We ran optB86b-vdW on B10 Ba2 O17 (P-1, #2) and found that its lattice parameter a is 6.728 angstrom, its b is 9.830 angstrom, its unit-cell parameter c is 9.986 angstrom, its unit-cell parameter α is 77.24 deg, its lattice parameter β is 83.42 deg and its unit-cell parameter γ is 73.71 deg.
Measurements on ZnGa2Se4 (I-4) find a = 5.496, c = 10.99 Å (defect chalcopyrite, 298 K, structure assignment uncertain). When defect chalcopyrite ZnGa2Se4 is calculated with HSE06+D3, the lattice parameter a is 5.479 angstrom and the unit-cell parameter c is 10.770 angstrom.
In experiments on TiTe2 (P-3m1), a = 3.77, c = 6.51 Å (CdI2 type (C6)). We ran rev-vdW-DF2 on 1T-TiTe2 (P-3m1) and found that its lattice parameter a is 3.753 angstrom and its unit-cell parameter c is 6.526 angstrom.
When O6 Rb1 Sc1 Se2 (P63mc) is measured, a = 5.593, c = 12.233 Å (298 K, diffraction). We ran HSE06+D3 on O6 Rb1 Sc1 Se2 (P63mc, #186) and found that its lattice parameter a is 5.585 angstrom and its unit-cell parameter c is 11.902 angstrom.
Experimentally, MnWO4 (P2/c) has a = 4.824, b = 5.75, c = 4.99 Å (on the paper's own axes). We ran SCAN on wolframite-type MnWO4 and found that its lattice parameter a is 4.763 angstrom, its b is 5.736 angstrom, its unit-cell parameter c is 4.965 angstrom and its lattice parameter β is 90.91 deg.
In experiments on Mg3Cd (P63/mmc), a = 6.31, c = 5.08 Å (D0_19). We ran r2SCAN+D3 on D019 Mg3Cd and found that its lattice parameter a is 6.234 angstrom and its unit-cell parameter c is 4.939 angstrom.
Experimentally, Bi12SiO20 (I23) has a = 10.1 Å (cubic, single crystal). We ran r2SCAN on sillenite Bi12SiO20 and found that its lattice parameter a is 10.147 angstrom.
In experiments on Al1 F6 Li1 Sr1 (P-31c), a = 5.084, c = 10.21 Å (LiCaAlF6 type). We ran rVV10 on Al1 F6 Li1 Sr1 (P-31c, #163) and found that its lattice parameter a is 5.108 angstrom and its unit-cell parameter c is 10.309 angstrom.
As measured, Ru (P63/mmc) has a = 2.704, c = 4.282 Å (hcp, 298 K). We ran rev-vdW-DF2 on hexagonal close-packed Ru and found that its lattice parameter a is 2.709 angstrom and its unit-cell parameter c is 4.273 angstrom.
In the lab, EuO (Fm-3m) shows a = 5.143 Å (rock-salt). When EuO (Fm-3m) is calculated with r2SCAN0, the lattice parameter a is 5.115 angstrom.
In the lab, FeGe (P6/mmm) shows a = 5.003 Å (hexagonal, X-ray diffraction). We ran r2SCAN on hexagonal FeGe (P6/mmm, #191) and found that its lattice parameter a is 4.986 angstrom and its unit-cell parameter c is 4.087 angstrom.
As measured, Dy2O3 (Ia-3) has a = 10.65 Å (D5_3 (bixbyite type), diffraction). We ran vdW-DF-cx on Dy2O3 (Ia-3) and found that its lattice parameter a is 10.574 angstrom.
When BaZnP2O7 (P-1) is calculated with PBEsol, the lattice parameter a is 5.295 angstrom, the b is 7.383 angstrom, the unit-cell parameter c is 7.553 angstrom, the unit-cell parameter α is 102.54 deg, the lattice parameter β is 92.96 deg and the unit-cell parameter γ is 94.24 deg.
When Rb2SnBr6 (Fm-3m) is measured, a = 10.6 Å (J1_1 (K2PtCl6 type), diffraction). When vacancy-ordered double perovskite Rb2SnBr6 (Fm-3m, #225) is calculated with PBE, the lattice parameter a is 11.008 angstrom.
Measurements on C1 Cr2 Ga1 (P63/mmc) find a = 2.88, c = 12.61 Å (MAX phase). We ran r2SCAN+rVV10 on C1 Cr2 Ga1 (P63/mmc, #194) and found that its lattice parameter a is 2.954 angstrom and its unit-cell parameter c is 12.431 angstrom.
In the lab, YbFeO3 (Pnma) shows a = 5.557, b = 7.57, c = 5.233 Å (diffraction, on the paper's own axes). We ran RPBE on orthoferrite YbFeO3 (Pnma, #62) and found that its lattice parameter a is 5.743 angstrom, its b is 7.540 angstrom and its unit-cell parameter c is 5.318 angstrom.
In experiments on Cu2NiSn (Fm-3m), a = 5.966 Å. When Heusler Cu2NiSn is calculated with LAK, the lattice parameter a is 6.125 angstrom.
In experiments on LaOCl (P4/nmm), a = 4.113, c = 6.871 Å (PbFCl type, X-ray diffraction). We ran BEEF-vdW on tetragonal LaOCl and found that its lattice parameter a is 4.148 angstrom and its unit-cell parameter c is 7.036 angstrom.
Measurements on YbAl2 (Fd-3m) find a = 7.877 Å (Cu2Mg type). When cubic Laves phase YbAl2 is calculated with r2SCAN0, the lattice parameter a is 7.935 angstrom.
In the lab, PtS (P42/mmc) shows a = 3.48, c = 6.11 Å (tetragonal, X-ray diffraction). When cooperite (PtS) is calculated with PBEsol, the lattice parameter a is 3.475 angstrom and the unit-cell parameter c is 6.068 angstrom.
As measured, InSe (R3m) has a = 4.015 Å (rhombohedral). When rhombohedral InSe is calculated with HSE06+D3, the lattice parameter a is 3.983 angstrom and the unit-cell parameter c is 24.555 angstrom.
When B1 Fe2 O12 P3 (P63/m) is measured, a = 8.031, c = 7.409 Å (293 K, diffraction). When B1 Fe2 O12 P3 (P63/m, #176) is calculated with r2SCAN, the lattice parameter a is 8.035 angstrom and the unit-cell parameter c is 7.431 angstrom.
Measurements on FeCr2S4 (Fd-3m) find a = 9.97 Å (spinel). We ran RPBE on daubréelite (FeCr2S4) and found that its lattice parameter a is 10.035 angstrom.
In experiments on ThRh3 (Pm-3m), a = 4.139 Å (Cu3Au type). When L12 ThRh3 is calculated with RPBE, the lattice parameter a is 4.154 angstrom.
In experiments on VB2 (P6/mmm), a = 2.998, c = 3.057 Å (AlB2 type). When AlB2-type VB2 (P6/mmm, #191) is calculated with vdW-DF-cx, the lattice parameter a is 2.991 angstrom and the unit-cell parameter c is 3.004 angstrom.
When K2Mn(SO4)2·2H2O (P-1, #2) is calculated with BLYP, the lattice parameter a is 6.726 angstrom, the b is 7.696 angstrom, the unit-cell parameter c is 10.984 angstrom, the unit-cell parameter α is 72.31 deg, the lattice parameter β is 73.43 deg and the unit-cell parameter γ is 68.64 deg.
Experiment gives ZnWO4 (P2/c) a = 4.68, b = 5.712, c = 4.933 Å (wolframite, powder x-ray diffraction, on the paper's own axes). We ran r2SCAN+rVV10 on sanmartinite (ZnWO4) and found that its lattice parameter a is 4.656 angstrom, its b is 5.697 angstrom, its unit-cell parameter c is 4.902 angstrom and its lattice parameter β is 90.47 deg.
In the lab, Fe5 O12 Y3 (Ia-3d) shows a = 12.376 Å. We ran PBEsol on Fe5 O12 Y3 (Ia-3d, #230) and found that its lattice parameter a is 12.242 angstrom.
When Ca1 N1 O2 Ta1 (Pmc21, #26) is calculated with rev-vdW-DF2, the lattice parameter a is 7.800 angstrom, the b is 5.555 angstrom and the unit-cell parameter c is 5.676 angstrom.
In experiments on Cu3VS4 (P-43m), a = 5.37 Å. We ran optB86b-vdW on sulvanite Cu3VS4 (P-43m) and found that its lattice parameter a is 5.359 angstrom.
Experimentally, CaTiO3 (Pm-3m) has a = 3.81 Å (perovskite (E2_1), indexed as cubic perovskite type). When cubic CaTiO3 is calculated with B3LYP, the lattice parameter a is 3.871 angstrom.
In experiments on B11 Ba4 F1 O20 (Cmc21), a = 18.811, b = 10.715, c = 8.603 Å (296 K, diffraction, on the paper's own axes). When B11 Ba4 F1 O20 (Cmc21, #36) is calculated with SCAN, the lattice parameter a is 18.791 angstrom, the b is 10.717 angstrom and the unit-cell parameter c is 8.617 angstrom.